Computed values

With DFT-HSE06, we obtain for the (010) surface of CSi₆Sn (Cm, No. 8) (7.3 Å film) a calculated smallest valence-to-conduction band gap at the same k-point of 0.600 eV.

With DFT-HSE06, we obtain for the (100) surface of intermetallic Rb₃AuSn₄ (Pmmn, No. 59) (14.1 Å film) a calculated smallest valence-to-conduction band gap at the same k-point of 0.891 eV.

Calculations on CdCl₂OPb (P2₁/c, No. 14) with HSEsol yield a calculated smallest valence-to-conduction band gap at the same k-point of 4.354 eV.

Calculations on the (100) surface of Ca₂CrN₃ (calcium chromium nitride) (P-1, No. 2) (14.1 Å film) with DFT-PBEsol yield a calculated smallest valence-to-conduction band gap at the same k-point of 0.788 eV.

Calculations on AsClSr₂ (R-3m, No. 166) with r²SCAN+SOC yield a calculated smallest valence-to-conduction band gap at the same k-point of 1.702 eV.

Calculations on the (11-20) surface of Al₃InP₂Sb₂ (P3m1, No. 156) (10.4 Å film) with DFT-r2SCAN yield a calculated smallest valence-to-conduction band gap at the same k-point of 1.431 eV.

With TASK, we obtain for a free-standing 2D crystal of SbP (antimony phosphide) (R3m, No. 160) (2 layers) (remark: doubtful: the gap is so narrow that the bands may be crossed or inverted) a calculated smallest valence-to-conduction band gap at the same k-point of 0.576 eV.

In experiments on bulk CuGaTe2 (I-42d), the band gap is 1.2 eV. With DFT-HSE06, we obtain for the (11-20) surface of CuGaTe₂ (copper gallium telluride) (P3m1, No. 156) (8.5 Å film) a calculated smallest valence-to-conduction band gap at the same k-point of 1.244 eV.

Calculations on the (010) surface of Al₃As₂InP₂ (Cm, No. 8) (10.0 Å film) with mTASK yield a calculated smallest valence-to-conduction band gap at the same k-point of 2.226 eV.

As measured, bulk KBiSe2 (alloy, Fm-3m) has a band gap of 0.84 eV (diffuse reflectance). With DFT-HSE06, we obtain for the (11-20) surface of KBiSe₂ (potassium bismuth selenide) (R3m, No. 160) (6.3 Å film) a calculated smallest valence-to-conduction band gap at the same k-point of 1.821 eV.

With DFT-HSE06, we obtain for the (010) surface of ClCsHORb (Cm, No. 8) (8.6 Å film) a calculated smallest valence-to-conduction band gap at the same k-point of 4.128 eV.

Calculations on the (010) surface of AlBa₂PSi (P2₁/m, No. 11) (13.0 Å film) with DFT-HSE06 yield a calculated smallest valence-to-conduction band gap at the same k-point of 0.807 eV.